Computed values

Within r²SCAN, SnGe2SiO8 (Cmm2) is found to have a calculated direct gap E$_g$,dir of 2.056 eV. ordered CdSe$_{0.5}$Te$_{0.5}$ (#8) was studied in GGA-PBE (remark: doubtful: it includes the strain energy of another functional's geometry), where its formation enthalpy equals -0.52 eV/atom. FeRu (#123) was studied in SevenNet-l3i5 (machine-learned potential), where its lowest zone-center optical phonon frequency (negative if imaginary) equals 105.7 cm-1. VMo$_2$CrN$_4$ (#164) was studied in LAK, where its density of states N(E) averaged over approximately E$_F$ ± 0.2 eV equals 0.506 states/eV per atom. Within rev-vdW-DF2, TaMoS2Te2 (P-6m2) (-0.8% uniaxial strain along [0001]) is found to have an average volume per atom of 21.4 Å³/atom. Within MS2, AlB$_2$N$_3$ (#8) (biaxially strained by -1.2% in the (001) plane) is found to have a hole effective mass (harmonic mean over directions) of 1.083 m₀. Within GGA-PBEsol, HfSiGe$_2$ (#115) is found to have a lowest zone-center optical phonon frequency (negative if imaginary) of -36.97 cm-1. Within GGA-PBEsol, Mo$_3$CrN$_4$ (#12) (uniaxially strained by +0.5% along [0001]) is found to have an a-axis lattice constant of 4.853 angstrom, a cell parameter along the b axis of 2.798 angstrom, a cell length c of 11.05 angstrom, a density of 8.764 g/cm³, an average nearest-neighbour interatomic distance of 2.110 angstrom and a d$_{min}$(Mo–first shell) of 2.155 angstrom. Cs$_2$Pb$_2$Cl$_3$I$_3$ (#47) was studied in HSE06@PBE, where its calculated direct gap E$_g$,dir equals 1.903 eV. ordered Ti$_{0.5}$Zr$_{0.5}$N (#123) was studied in AM05, where its average volume per atom equals 10.7 Å³/atom. Within LDA, FeCoB2 (I-4m2) (-2.25% biaxial strain in the (001) plane) is found to have a net magnetic moment μ of 0.35 μB per atom. TiNbO$_4$ (#14) was studied in WC, where its calculated VBM–CBM gap equals 0.00 eV. Ti$_2$MoFe (#10) (uniaxially strained by +2% along [001]) was studied in GGA-PBE, where its average volume per atom equals 14.7 Å³/atom. ZrGeTe (#129) (uniaxially strained by -2.4% along [001]) was studied in PBE+D3(BJ), where its strain-induced change in total energy equals 6.541 meV atom⁻¹ and its uniaxial normal stress (compression negative) equals -4.291 GPa. Within r²SCAN+D3(BJ), BiBr (#12) (fixed BiI cell) (remark: without LO-TO splitting) is found to have a highest optical phonon frequency at Γ of 142 cm-1. NiAl$_2$ (#225) (fixed RhAl$_2$ cell) was studied in LDA, where its net magnetic moment μ equals 0.00 μB per atom. In$_5$GaSb$_6$ (#8) was studied in r²SCAN, where its calculated VBM–CBM gap equals 0.00 eV. Within GGA-PBE, CsKAgAuCl$_6$ (#216) is found to have a calculated VBM–CBM gap of 0.00 eV. Within r²SCAN, NaSrV$_2$F$_{11}$ (#87) is found to have a maximum spin magnetic moment on a single atom of 1.020 μ_B. Within GGA-PBE, PtPd$_3$ (#166) is found to have a density of states N(E) averaged over approximately E$_F$ ± 0.2 eV of 1.932 states/eV per atom and an average Fermi velocity of 3.086 10⁵ m/s. CV2 (P-3m1) (+2.25% biaxial strain in the (0001) plane) was studied in MACE-MPA-0 (machine-learned potential), where its strain-induced change in total energy equals 12.58 meV atom⁻¹ and its mean in-plane normal stress in the tension-positive convention equals 8.020 GPa. Within GGA-PBEsol, MoCrBi4 (C2, no. 5) (uniaxial strain ε = +2% along [001]) is found to have a net magnetic moment μ of 0.00 μB per atom. Within PBE0, ordered Ga$_{0.25}$In$_{0.75}$N (#215) is found to have a calculated VBM–CBM gap of 1.69 eV. Within GGA-PBE, a two-dimensional crystal of LaOCl is found to have a calculated VBM–CBM gap of 4.67 eV. Within GGA-PBE, Pt$_3$PdFe$_3$ (#146) (fixed Co$_3$PdFe$_3$ cell) is found to have a net magnetic moment μ of 1.18 μB per atom. Within PBE+D3(BJ), BiSbS2 (P3m1) (+2.4% biaxial strain in the (0001) plane) is found to have a strain along the (0001) plane normal of -3.009 %. Within GGA-PBE, Ba$_2$BiNbO$_6$ (#25) is found to have a calculated direct gap E$_g$,dir of 2.241 eV. In experiments on Ba2BiNbO6 (double perovskite, R-3), the smallest direct gap is 3.24 eV (film, UV-vis transmission and reflection). Within GGA-PBE, ScAlP$_2$ (#156) is found to have a compression modulus of 69 GPa. Within PET-OMat-S (machine-learned potential), MnCoNi$_2$B$_2$ (#42) (remark: without LO-TO splitting) is found to have a highest optical phonon frequency at Γ of 517 cm-1. Na$_2$Sn$_2$O$_3$ (#166) was studied in GGA-PBEsol, where its electron effective mass m* equals 0.30 m₀. Mg$_3$HgSeSTe$_2$ (#156) was studied in MACE-MPA-0 (machine-learned potential), where its compression modulus equals 39 GPa. Within GGA-PBEsol, B2 MgSc (Pm-3m) (+0.8% uniaxial strain along [110]) is found to have a calculated VBM–CBM gap of 0.00 eV.